- PtMoS4 [P2/m], under an applied pressure of 2 GPa: rev-vdW-DF2 unit-cell parameter a 5.073 angstrom, cell parameter along the b axis 3.382 angstrom, c 6.225 angstrom, density ρ 6.521 g/cc, mean NN distance 2.407 angstrom, shortest bond length from Mo to its first coordination sphere 2.398 angstrom
- Ge3Si3N8 [R-3m]: DFT (PBE) unit-cell parameter a 5.677 angstrom, c 13.99 angstrom, density ρ 5.284 g/cc, mean NN distance 1.901 angstrom
- Tl3AsSe2S [Cm]: DFT (PBE) unit-cell parameter a 7.865 angstrom, cell parameter along the b axis 10.08 angstrom, c 6.372 angstrom, density ρ 6.695 g/cc, mean NN distance 2.640 angstrom, conventional unit-cell parameter β 120.4 deg
- Fe2HfTiO6 [R3], under an applied pressure of 1.5 GPa: DFT-LDA unit-cell parameter a 4.822 angstrom, c 14.07 angstrom, density ρ 7.631 g/cc, mean NN distance 1.927 angstrom, shortest bond length from Hf to its first coordination sphere 2.005 angstrom, d_max from Hf to its first coordination shell 2.116 angstrom
- rock-salt LaS [Fm-3m], at 1 GPa: DFT (PBEsol) unit-cell parameter a 5.783 angstrom, density ρ 5.872 g/cc, mean NN distance 2.891 angstrom, shortest bond length from La to its first coordination sphere 2.891 angstrom, d_max from La to its first coordination shell 2.891 angstrom, relative volume change -1.080 %; vs experimental value: LaS (Fm-3m) at ambient pressure: density 5.61 g/cm³ (x-ray); LaS (cubic, Fm-3m) at ambient pressure: a = 5.854 Å
- LiInO2 [P4/mmm], at 10 GPa: rev-vdW-DF2 unit-cell parameter a 3.705 angstrom, c 2.849 angstrom, density ρ 6.529 g/cc, mean NN distance 1.974 angstrom, shortest bond length from Li to its first coordination sphere 1.852 angstrom, d_max from Li to its first coordination shell 1.852 angstrom
- niobium diselenide, two-dimensional crystal: DFT (PBE) unit-cell parameter a 3.473 angstrom, mean NN distance 2.615 angstrom, thickness excluding van der Waals radii 3.357 angstrom, shortest bond length from Se to its first coordination sphere 2.615 angstrom, d_max from Se to its first coordination shell 2.615 angstrom
- 6H-SiC [P63mc]: DFT (PBE) unit-cell parameter a 3.094 angstrom, c 15.18 angstrom, density ρ 3.173 g/cc, mean NN distance 1.895 angstrom; vs experimental value: a = 3.082, c = 15.12 Å (α, 298 K), density 3.2 g/cm³ (α (6H))
- Mn2FeCo [Pmm2]: DFT (PBE) (remark: doubtful) unit-cell parameter a 2.467 angstrom, cell parameter along the b axis 3.921 angstrom, c 4.301 angstrom, density ρ 8.965 g/cc, mean NN distance 2.419 angstrom
- Cd4TeSSe2 [P3m1]: DFT (PBEsol) unit-cell parameter a 4.319 angstrom, c 28.24 angstrom, density ρ 5.586 g/cc, mean NN distance 2.611 angstrom, shortest bond length from Cd to its first coordination sphere 2.524 angstrom, d_max from Cd to its first coordination shell 2.804 angstrom
- PbSi5 [P3m1], +2.4% uniaxial strain parallel to [0001]: DFT (PBEsol) unit-cell parameter a 3.964 angstrom, c 10.12 angstrom, density ρ 4.191 g/cc, mean NN distance 2.412 angstrom, shortest bond length from Si to its first coordination sphere 2.356 angstrom, d_max from Si to its first coordination shell 2.690 angstrom
- CaZrAg2Pb2 [P-62m], under an applied pressure of 4 GPa: DFT (PBE) unit-cell parameter a 7.222 angstrom, c 9.167 angstrom, density ρ 9.160 g/cc, mean NN distance 2.911 angstrom, shortest bond length from Pb to its first coordination sphere 2.811 angstrom, d_max from Pb to its first coordination shell 3.210 angstrom
- Sr3HfTiO7 [I4mm]: DFT (PBEsol) unit-cell parameter a 4.006 angstrom, c 20.45 angstrom, density ρ 6.085 g/cc, mean NN distance 2.123 angstrom, shortest bond length from O to its first coordination sphere 1.917 angstrom, d_max from O to its first coordination shell 2.090 angstrom
- PbGe4 [I-4m2], (001) biaxial strain, ε = +3.6%: DFT (PBEsol) unit-cell parameter a 4.330 angstrom, c 28.95 angstrom, density ρ 6.092 g/cc, mean NN distance 2.572 angstrom, shortest bond length from Pb to its first coordination sphere 2.708 angstrom, d_max from Pb to its first coordination shell 2.710 angstrom
- CuAl4 [Ccce], under an applied pressure of 2.5 GPa: DFT (PBEsol) unit-cell parameter a 5.465 angstrom, cell parameter along the b axis 10.76 angstrom, c 5.460 angstrom, density ρ 3.546 g/cc, mean NN distance 2.421 angstrom, shortest bond length from Al to its first coordination sphere 2.421 angstrom
- TlGaSSe [P-6m2]: rVV10 unit-cell parameter a 3.926 angstrom, c 16.27 angstrom, density ρ 5.886 g/cc, mean NN distance 2.590 angstrom, shortest bond length from Ga to its first coordination sphere 2.459 angstrom, d_max from Ga to its first coordination shell 2.496 angstrom
- Hf3Zr2N5 [C2/m], -0.8% uniaxial strain parallel to [001]: DFT (PBE) unit-cell parameter a 10.14 angstrom, cell parameter along the b axis 4.565 angstrom, c 7.145 angstrom, density ρ 11.09 g/cc, mean NN distance 2.252 angstrom, shortest bond length from Hf to its first coordination sphere 2.235 angstrom
- PbGe2SnTe5 [P3m1], +3% biaxial strain in the (0001) plane: rev-vdW-DF2 unit-cell parameter a 4.402 angstrom, c 16.52 angstrom, density ρ 6.642 g/cc, mean NN distance 2.997 angstrom, shortest bond length from Pb to its first coordination sphere 3.067 angstrom, d_max from Pb to its first coordination shell 3.067 angstrom
- Co3NiSi4 [P2_1], (100) biaxial strain, ε = +1.5%: DFT (PBE) unit-cell parameter a 4.398 angstrom, cell parameter along the b axis 4.525 angstrom, c 9.055 angstrom, density ρ 6.409 g/cc, mean NN distance 2.331 angstrom, shortest bond length from Co to its first coordination sphere 2.313 angstrom
- BaPt2S3 [P4_12_12], (001) biaxial strain, ε = -0.8%: DFT (PBE) unit-cell parameter a 6.812 angstrom, c 12.48 angstrom, density ρ 7.151 g/cc, mean NN distance 2.472 angstrom, shortest bond length from Pt to its first coordination sphere 2.308 angstrom, d_max from Pt to its first coordination shell 2.351 angstrom; vs experimental value: unstrained BaPt2S3 (P41212): a = 6.765, c = 12.349 Å (diffraction)
- Na3CoB3O7 [P-1]: PBE+U unit-cell parameter a 3.642 angstrom, cell parameter along the b axis 9.329 angstrom, c 10.40 angstrom
- HgZn3S2Se2 [Amm2]: DFT (PBEsol) unit-cell parameter a 3.974 angstrom, cell parameter along the b axis 7.924 angstrom, c 11.27 angstrom, density ρ 5.788 g/cc, mean NN distance 2.387 angstrom, shortest bond length from Se to its first coordination sphere 2.435 angstrom
- TiVC2 [R-3m]: r2SCAN meta-GGA unit-cell parameter a 2.992 angstrom, c 14.70 angstrom, density ρ 5.370 g/cc, mean NN distance 2.105 angstrom
- Si2CO6 [C222]: DFT (PBE) unit-cell parameter a 4.922 angstrom, cell parameter along the b axis 8.172 angstrom, c 5.279 angstrom, density ρ 2.568 g/cc, mean NN distance 1.488 angstrom
- CoNi2Ge6 [I4/mmm]: DFT (PBE) unit-cell parameter a 4.050 angstrom, c 17.16 angstrom, density ρ 7.225 g/cc, mean NN distance 2.468 angstrom, shortest bond length from Ni to its first coordination sphere 2.476 angstrom, d_max from Ni to its first coordination shell 2.500 angstrom
- Fe2Mn3V4O18 [P-1]: PBE+U unit-cell parameter a 4.870 angstrom, cell parameter along the b axis 7.272 angstrom, c 8.946 angstrom
- CrPtS4 [P2/m]: rev-vdW-DF2 unit-cell parameter a 5.005 angstrom, cell parameter along the b axis 3.497 angstrom, c 5.993 angstrom, density ρ 5.942 g/cc, mean NN distance 2.369 angstrom, conventional unit-cell parameter β 90.42 deg
- Cu2ClBr [P3m1]: DFT (PBEsol) unit-cell parameter a 3.843 angstrom, c 6.367 angstrom, density ρ 4.943 g/cc, mean NN distance 2.321 angstrom
- SnSi7 [R3], at 4.5 GPa: DFT (PBEsol) unit-cell parameter a 9.485 angstrom, c 5.616 angstrom, density ρ 3.589 g/cc, mean NN distance 2.355 angstrom, shortest bond length from Si to its first coordination sphere 2.310 angstrom, d_max from Si to its first coordination shell 2.771 angstrom
- PZT 50/50 [P4mm], -1% uniaxial strain parallel to [110]: DFT (PBE) unit-cell parameter a 5.633 angstrom, c 4.507 angstrom, density ρ 7.542 g/cc, mean NN distance 2.037 angstrom, d_max from Zr to its first coordination shell 2.103 angstrom, average strain perpendicular to the loading direction 0.667 %
- Cd2Cr2O5 [Ima2]: PBE+U unit-cell parameter a 14.84 angstrom, cell parameter along the b axis 5.525 angstrom, c 5.559 angstrom
- WMo3N4 [C2/m], -1.5% uniaxial strain parallel to [010]: r2SCAN meta-GGA unit-cell parameter a 12.45 angstrom, cell parameter along the b axis 2.811 angstrom, c 4.969 angstrom, density ρ 10.98 g/cc, mean NN distance 2.159 angstrom, shortest bond length from N to its first coordination sphere 2.149 angstrom